Calculated properties

Calculations on cubic CsPbCl₃ (r2SCAN+rVV10 optimized structure) with G0W0 from r2SCAN, plus r2SCAN's shift by spin-orbit coupling yield a calculated band gap of 2.51 eV.

With r2SCAN+U, we obtain for perovskite KCoF3 (Pm-3m) an isotropic shear modulus of 39.5 GPa, an isotropic Young's modulus of 102 GPa, an isotropic Poisson's ratio of 0.293, an elastic constant C11 of 150 GPa, an elastic constant C12 of 48.3 GPa and an elastic constant C13 of 48.3 GPa. Experiment gives it a shear modulus of 36.84 GPa (cubic perovskite, 298 K, Hill average of measured single-crystal elastic constants, ultrasonic pulse) and a Poisson's ratio of 0.297 (perovskite, 298 K, Hill average of measured single-crystal constants, ultrasonic pulse).

Calculations on portlandite (Ca(OH)₂) with PBE+D3 (remark: without LO-TO splitting) yield a highest zone-center phonon of 3696 cm-1. When Ca(OH)2 (P-3m1) is measured, the highest zone-centre phonon is 3637 cm⁻¹ (portlandite, powder, FTIR).

Calculations on tetragonal KO₂ (#139) with HSE06+D3 yield a volume of 16.7 Å³/atom. Measurements on it find a volume of 18.16 Å³/atom (diffraction).

Calculations on c-Si with vdW-DF3-opt2 yield an elastic constant C33 of 154 GPa, an elastic constant C44 of 75.0 GPa and an elastic constant C66 of 75.0 GPa. As measured, Si (Fd-3m) has a C33 of 165.7 GPa (single crystal, literature standard; sample axes, axes 1 and 2 not cube axes) and a C44 of 79.59 GPa (diamond cubic, single crystal).

Calculations on KF (Fm-3m) with r2SCAN yield a lattice constant a of 5.318 Å. In experiments on it, a = 5.33 Å.

With RPBE, we obtain for BaTm2CuO5 (Pnma) an electronic permittivity of 6.13.

With r2SCAN+rVV10, we obtain for Y₂Fe₁₄B (#136) a cohesive energy of 5.02 eV per atom.